Computed values

Compound  Symmetry  Case  Theory  Remark  Result  experiment
HfS$_{4}$W  Cmm2  -  optB88-vdW  -  mean atomic volume 20.4 Å³ per atom  -
Co$_{2}$PbSn$_{3}$  Fmm2  in the unit cell of Rh$_{2}$Sn$_{3}$Pb  r2SCAN+rVV10  -  calculated band gap E$_{g}$ 0.00 eV  -
P$_{4}$Pb$_{2}$SiSn  I$\bar{4}$  -  GLLB-SC  -  electron effective mass 0.34 m₀  -
C$_{20}$H$_{20}$S$_{2}$  P$\bar{1}$  at p = 1 GPa  GW (G0W0 from HSE06)  -  calculated direct gap E$_{g}$,dir 4.625 eV  -
Gd3AlO  P-4m2  -  vdW-DF-cx+U  -  magnetization M 0.00 μB per atom  -
Mg$_{2}$Ni$_{3}$O$_{8}$  C2/m  -  B3PW91  -  calculated direct gap E$_{g}$,dir 2.910 eV  -
Bi$_{4}$LiNb$_{3}$O$_{14}$  C2/c  -  r2SCAN  -  mean atomic volume 13.7 Å³ per atom  volume = 13.56 Å³/atom (293 K, diffraction)
Nb6InGa  Pm-3  +2.4% uniaxial strain along [111]  PET-OMAD-S (machine-learned potential)  -  mean atomic volume 17.6 Å³ per atom  -
C$_{26}$H$_{17}$F$_{2}$NO$_{4}$  P$\bar{1}$  at p = 6 GPa  HSE06+D3(BJ)  doubtful: the cell isn't fully relaxed  mean atomic volume 7.8 Å³ per atom  C26H17F2NO4 (P-1) at ambient pressure: volume = 10.11 Å³/atom (173 K, diffraction)
Zr6CrAs2  P-62m  at 5 GPa  PBEsol+DMFT  -  calculated band gap E$_{g}$ 0.00 eV  -
Ge$_{2}$S$_{3}$Te  -  2D sheet, -0.8% in-plane biaxial strain  r2SCAN+rVV10  -  DOS within ~0.2 eV of E$_{F}$ 0.216 states/eV per atom  -
ZrAu4  I4/m  +2% biaxial strain in the (001) plane, other dimensions held  optB86b-vdW  -  DOS within ~0.2 eV of E$_{F}$ 0.390 states/eV per atom  -
Ga$_{4}$Sb$_{2}$SnTe  Fmm2  -  r2SCAN+D3(BJ)  -  enthalpy of formation -0.17 eV atom⁻¹  -
CdMgS$_{4}$Zn$_{2}$  R3m  under biaxial strain of -0.75% in the (0001) plane  r2SCAN  -  out-of-plane strain ε$_{⊥}$ for the (0001) orientation 0.565 %  -
Hf$_{2}$N$_{4}$VZr  Pmmm  -  MACE-MPA-0 (machine-learned potential)  -  K$_{0}$ 250 GPa  -
Y5Ga3N8  C222  -  TASK  -  E$_{onset}$ (α = 10 μm⁻¹) 3.104 eV; power reflection coefficient at 589 nm 23.31 %; n at 589 nm 2.867; Im(ñ) at 589 nm 0.018; n at 193 nm 2.449; Im(ñ) at 193 nm 1.248  -
BeHgP  P6$_{3}$/mmc  -  PBEsol  -  mean atomic volume 16.8 Å³ per atom  -
AuSi$_{2}$  Pbca  -  LDA  doubtful: it includes the strain energy of another functional's geometry  enthalpy of formation -0.01 eV atom⁻¹  -
FeIS$_{2}$  C2/m  under biaxial strain of +4.5% in the (001) plane  HSE06  -  maximum atom-resolved spin moment 1.298 μ_B  -
KScTe$_{4}$  P4/nbm  -  PBEsol  -  C$_{33}$ 38.33 GPa; C$_{44}$ 11.93 GPa; ν (Hill average) 0.262; longitudinal wave speed c$_{L}$ in a polycrystal 3.280 km s⁻¹; polycrystalline transverse sound velocity 1.864 km s⁻¹; Debye temperature from elastic constants 196.3 K  -
Cu2InGaS4  I-42m  at 6 GPa  HSE06  -  electron effective mass 0.19 m₀  -
C$_{4}$SiTa$_{2}$Zr$_{4}$  C2/m  at p = 2 GPa  HSE03+SOC  -  DOS within ~0.4 eV of E$_{F}$ 0.286 states/eV per atom  -
CuOsSc$_{2}$  P4/mmm  -  PBEsol  -  min. optical phonon freq. at Γ (imag. as negative) 122.5 cm⁻¹  -
Pb$_{4}$SSe$_{2}$Te  R$\bar{3}$m  R3m chemical order, 40% hetero-pairs  r2SCAN  -  mean atomic volume 30.0 Å³ per atom  -
YTi2Al4  I4/mmm  -  PBEsol  -  enthalpy of formation -0.43 eV atom⁻¹  -
Mo$_{3}$Re$_{2}$V$_{2}$  C2/m  -  r2SCAN  -  D$_{calc}$ 12.29 g/cm³; mean NN distance 2.646 Å; a-axis length 9.224 Å; b-axis length 4.388 Å; lattice parameter c 5.114 Å; conventional unit cell angle β 95.53 deg  -
monoclinic AgCNS  -  under biaxial strain of -1.5% in the (100) plane  HSE06  -  calculated band gap E$_{g}$ 3.49 eV  AgCNS (C2/c): band gap = 3.4 eV (powder, nanostructure, diffuse reflectance)
Hf$_{2}$O$_{6}$U  C2/m  -  PBEsol+SOC  doubtful: so small a gap may close between the k-points  calculated band gap E$_{g}$ 0.09 eV  -
InGaN2  P-3m1  -  HISS  -  calculated direct gap E$_{g}$,dir 2.546 eV; direction-averaged hole mass m$_{h}$ (harmonic mean) 0.584 m₀  In0.5Ga0.5N (alloy, wurtzite, P63mc): band gap = 1.75 eV (film, 295 K, optical absorption)
C6H10O3  P32  at 8 GPa  evGW@r2SCAN  -  calculated direct gap E$_{g}$,dir 8.477 eV  -
AlCoCu$_{2}$Pt$_{2}$  Fmm2  -  r2SCAN  doubtful: it includes the strain energy of another functional's geometry  enthalpy of formation -0.03 eV atom⁻¹  -
W2S3  P21/m  -  r2SCAN  -  calculated band gap E$_{g}$ 0.00 eV  -